Calculated properties

Q: What does PBEsol give for trigonal Al₂Ga₃InN₆ (P3m1)?
A: The cell volume per atom is 11.7 Å³/atom.

Task: estimate the PW91 result for cubic gallium phosphide (+2% biaxial strain in the (110) plane).
Answer: computed energy band gap 1.05 eV
In the lab, GaP (F-43m) shows a band gap of 2.24 eV (p-type).

Task: estimate the PBEsol result for orthorhombic MoWSiN (Pmm2) (+3% uniaxial strain along [010]).
Answer: cell volume per atom 12.8 Å³/atom

Task: estimate the PBE result for cubic Zr₂LaKO₆ (Fm3̄m).
Answer: computed lowest direct band-gap energy E_dir 2.494 eV

Q: What does LDA give for tetragonal CdSnSeTe (P4/mmm)?
A: The compression modulus is 60 GPa.

Q: What does PBE give for cubic Ga₁₂CrY₄ (Im3̄m)?
A: The unit-cell parameter a is 8.638 Å.

Q: What does PBE give for rhombohedral SnHfZn₂O₆ (R3) (+1% biaxial strain in the (0001) plane)?
A: The computed energy band gap is 2.33 eV.

Task: estimate the PBE result for orthorhombic InScN₂ (Cmmm).
Answer: reciprocal of the direction-averaged inverse hole effective mass 0.481 m_e

Q: What does PBEsol give for rhombohedral AlGaSb₂ (R3m)?
A: The unit-cell parameter a is 4.344 Å, the cell parameter along the c axis is 21.27 Å, the crystallographic density D_x is 4.874 g/cm^3 and the average nearest-neighbour interatomic distance is 2.655 Å.

Q: What does MACE-MPA-0 (machine-learned potential) give for thortveitite (scandium disilicate)?
A: The cell volume per atom is 11.9 Å³/atom.
As measured, it has a volume of 11.47 Å³/atom (diffraction).

Task: estimate the PBE+rVV10L result for cubic NiCoRuTa (F4̄3m).
Answer: ΔE_f -0.03 eV/atom

Task: estimate the PBE0@PBE result for orthorhombic Zr₂PbBaO₆ (Amm2).
Answer: computed lowest direct band-gap energy E_dir 5.871 eV

Q: What does PBEsol give for Co3Pd (C2/m)?
A: The magnetic moment is 1.36 μB per atom.

Q: What does PBEsol give for orthorhombic AlGaNP (Pmm2)?
A: The unit-cell parameter a is 3.488 Å, the unit-cell edge length b is 3.530 Å, the cell parameter along the c axis is 4.895 Å, the crystallographic density D_x is 3.903 g/cm^3, the average nearest-neighbour interatomic distance is 2.063 Å and the shortest Al–neighbor distance in the first coordination shell is 1.960 Å.

Q: What does rSCAN give for a sheet of CrFeBr6 (remark: not the ground state)?
A: The conduction band minimum below the vacuum level is 6.01 eV.

Task: estimate the r²SCAN result for chalcopyrite cadmium silicon arsenide.
Answer: lowest optical-branch frequency at the BZ center (negative for an imaginary mode) 51.04 cm⁻¹

Q: What does AM05 give for CuF (I4/mmm)?
A: The DOS within ~0.2 eV of E_F is 0.630 states/eV per atom, the average Fermi velocity is 1.842 10⁵ m/s and the largest atomic spin magnetic moment is 0.000 Bohr magnetons.

Task: estimate the PBE result for monoclinic Ti₂ZrHfO₈ (Pm) (+1.5% shear strain between [100] and [010]) (remark: doubtful: the differences between the cells may be largely numerical noise or rounding).
Answer: electron effective mass m* 1.69 m_e

Q: What does r2SCAN+D4 give for rhombohedral SbGaSeTe₂ (R3m) (remark: doubtful: it includes the strain energy of another functional's geometry)?
A: The ΔE_f is -0.22 eV/atom.

Q: What does MACE-MPA-0+D3(BJ) (machine-learned potential) give for trigonal Zn₅CdS₄Se₂ (P3m1) (remark: without LO-TO splitting)?
A: The top zone-centre optical mode is 335 cm⁻¹.

Task: estimate the MACE-MPA-0 (machine-learned potential) result for monoclinic In₄PAs₂Sb (Pm).
Answer: lowest optical-branch frequency at the BZ center (negative for an imaginary mode) 38.75 cm⁻¹

Task: estimate the PBEsol result for CsCl-type CsI (Pm-3m).
Answer: cell volume per atom 45.7 Å³/atom
Experimentally, it has a volume of 47.62 Å³/atom (diffraction).

Task: estimate the PBE result for tetragonal GaInCu₂Se₄ (I4̄2m) (+1.5% uniaxial strain along [001]).
Answer: mean transverse strain ε_trans -0.562 %

Task: estimate the r²SCAN result for Al2GeSiO7 (Cm) (-0.5% biaxial strain in the (001) plane).
Answer: electron effective mass m* 0.46 m_e